Computed values

HfSnS<sub>4</sub> (space group Imma) was studied in MACE-MPA-0 (machine-learned potential) (remark: without LO-TO splitting), where its top zone-centre optical mode equals 325 cm-1. Within SevenNet-l3i5 (machine-learned potential), InGaO<sub>3</sub> (space group R3c) (-0.8% uniaxial strain parallel to [11-20]) is found to have a frequency of the lowest Γ-point optical mode (negative values denote imaginary frequencies) of 128.4 cm-1. Within PBEsol, Ge2SeTe (space group Cm) (+2% biaxial strain in the (010) plane) (remark: doubtful: the gap is so narrow that the bands may be inverted) is found to have an electron effective mass of 0.22 m0. Within LAK, CuAlW<sub>2</sub>O<sub>8</sub> (space group P2) is found to have an electron effective mass of 2.26 m0. Ta<sub>3</sub>CN<sub>2</sub> (space group Amm2) was studied in MACE-MPA-0 (machine-learned potential), where its heat of formation equals -0.75 eV atom⁻¹. cubic CsNbO<sub>3</sub> was studied in r2SCAN, where its heat of formation equals -2.52 eV atom⁻¹. MoW<sub>2</sub>N<sub>3</sub> (space group P-62c) (biaxial ε<sub>∥</sub> = -1%, (11-20) plane) was studied in PET-MAD-S 1.6 (machine-learned potential), where its E<sub>strain</sub> equals 4.016 meV/atom and its ⟨σ<sub>∥</sub>⟩ (tension positive) equals -6.263 GPa. Within PBEsol, ordered Si<sub>0.5</sub>Ge<sub>2.5</sub>N<sub>4</sub> (space group Pm) is found to have a minimum first-shell coordination distance d<sub>min</sub> of N of 1.738 Å and a longest N bond length in the first coordination shell of 1.872 Å. Within PET-OMAD-S (machine-learned potential), Ta2MoCN2 (space group Amm2) (+2.4% shear strain between [001] and [100]) is found to have an E<sub>strain</sub> of 3.517 meV/atom and a shear stress τ of 4.162 GPa. Within PBEsol, Fe2SSe (space group C222) is found to have a density of states within about 0.4 eV of the Fermi energy of 1.252 states/eV per atom and a maximum local spin moment of 2.827 Bohr magnetons. Within PBE+D3(BJ), beta-GaSe (space group P63/mmc) is found to have a heat of formation of -0.56 eV atom⁻¹. When GaSe (P-6m2) is measured, the formation enthalpy is -159 kJ/mol (298 K). Within PET-OMAD-S (machine-learned potential), Ge5Si3 (space group P3m1) (+1% uniaxial strain along [11-20], other dimensions held) is found to have an E<sub>strain</sub> of 0.872 meV/atom and a uniaxial stress (+ tensile, − compressive) of 1.309 GPa. Within r2SCAN+D3(BJ), Sb2S3 (space group C2/m) (-3% biaxial strain in the (001) plane) is found to have a calculated VBM–CBM gap of 1.12 eV. In experiments on unstrained Sb2S3 (orthorhombic, Pnma), the band gap is 1.7 eV (300 K). Co3Pt2Cu3 (space group P-4m2) (+0.75% uniaxial strain along [001]) was studied in BLYP, where its density of states within about 0.2 eV of the Fermi energy equals 1.075 states/eV per atom, its near-E<sub>F</sub> spin polarization equals -66.26 % and its maximum local spin moment equals 1.736 Bohr magnetons. Within PBE+D3(BJ), ordered MoS<sub>1.5</sub>Te<sub>0.5</sub> (space group P3m1) (-1.5% uniaxial strain parallel to [0001]) is found to have an avg. transverse strain ε<sub>T</sub> of 0.087 %. Within Tersoff (force field), ordered Ge<sub>0.1875</sub>Si<sub>0.8125</sub> (space group Pm) (biaxial ε<sub>∥</sub> = +0.75%, (001) plane) is found to have an E<sub>strain</sub> of 1.502 meV/atom and a ⟨σ<sub>∥</sub>⟩ (tension positive) of 1.545 GPa. Within PET-OMat-S (machine-learned potential), FePtCo (space group P3m1) is found to have a mean atomic volume of 13.1 Å³/atom. Within MACE-MPA-0 (machine-learned potential), Fe<sub>3</sub>O<sub>5</sub> (space group Amm2) (remark: doubtful) is found to have a shear modulus (VRH average) of 58.11 GPa, an E<sub>Hill</sub> of 154.3 GPa, a polycrystalline Poisson's ratio ν (Hill average) of 0.328, a polycrystalline longitudinal elastic wave velocity v<sub>l</sub> of 7.290 km/s, a polycrystalline shear wave velocity of 3.691 km/s and a θ<sub>D</sub>^el of 537.4 K. Within PBE, epsilon-FeSi (space group P213) (-3% uniaxial strain along [001]) (remark: without LO-TO splitting) is found to have a top zone-centre optical mode of 484 cm-1. Measurements on unstrained FeSi (cubic B20, P213) find a highest zone-centre phonon of 454 cm⁻¹ (single crystal, 4 K, far-infrared reflectivity). Within PBE+D3(BJ), HgBrI (space group P-4m2) is found to have a harmonic average of the effective mass of holes over crystal directions of 0.504 m0. Within rev-vdW-DF2, BN (space group P-6m2) is found to have a shear modulus (VRH average) of 96.28 GPa, an E<sub>Hill</sub> of 234.9 GPa, a C<sub>11</sub> of 888.9 GPa, a C<sub>12</sub> of 201.1 GPa and a C<sub>13</sub> of -0.68 GPa. When BN (phase not stated) is measured, the Young's modulus is 33.8 GPa (ceramic, 298 K, perpendicular to grain). When BN (zincblende, F-43m) is measured, the shear modulus is 399 GPa (single crystal, Brillouin scattering). Within PBE, CoNiF<sub>4</sub> (space group Cmmm) (+2.4% [001]/[010] shear strain) is found to have a net magnetization of 0.17 μ_B/atom. Ag<sub>2</sub>Na<sub>2</sub>Cl<sub>3</sub>Br (space group Pmm2) ((001)-plane biaxial strain: +2.4%, cell clamped out of plane) was studied in PET-OMAD-S (machine-learned potential), where its E<sub>strain</sub> equals 5.713 meV/atom and its ⟨σ<sub>∥</sub>⟩ (tension positive) equals 1.615 GPa. Ce<sub>2</sub>RuAlO<sub>6</sub> (space group P4/mmm) was studied in PBEsol, where its lattice parameter a equals 5.400 Å, its length of lattice vector c equals 3.821 Å, its mass per unit volume equals 7.516 g/cm³ and its mean NN distance equals 2.034 Å. InAu<sub>7</sub>O<sub>4</sub> (space group C2/m) (biaxial ε<sub>∥</sub> = +1%, (100) plane) was studied in PBE (remark: doubtful), where its calculated VBM–CBM gap equals 0.35 eV. Within SevenNet-l3i5 (machine-learned potential), Nb3ZrO8 (space group Cmmm) is found to have a heat of formation of -2.50 eV atom⁻¹. ordered In<sub>0.5</sub>Ga<sub>0.5</sub>Se (space group P-6m2) was studied in PBE+D3(BJ), where its lattice parameter a equals 3.896 Å, its length of lattice vector c equals 16.39 Å, its mass per unit volume equals 5.280 g/cm³ and its mean NN distance equals 2.557 Å. Within WC, LiSbOSe (space group R3m) is found to have a mean atomic volume of 17.4 Å³/atom. Within SevenNet-l3i5+D3(BJ) (machine-learned potential), BiSbTe<sub>2</sub> (space group P3m1) ((0001)-plane biaxial strain: +2.4%, cell clamped out of plane) is found to have an E<sub>strain</sub> of 9.830 meV/atom and a ⟨σ<sub>∥</sub>⟩ (tension positive) of 1.919 GPa. TaMnAl<sub>10</sub> (space group P312) was studied in PBEsol, where its density of states within about 0.4 eV of the Fermi energy equals 0.277 states/eV per atom. La<sub>2</sub>YLuO<sub>6</sub> (space group P3m1) was studied in PBE, where its heat of formation equals -3.48 eV atom⁻¹. Within EAM (force field), Ag<sub>2</sub>Cu<sub>2</sub>Al (space group Immm) (biaxial ε<sub>∥</sub> = +2.4%, (100) plane) is found to have an E<sub>strain</sub> of 9.534 meV/atom and a ⟨σ<sub>∥</sub>⟩ (tension positive) of 4.070 GPa.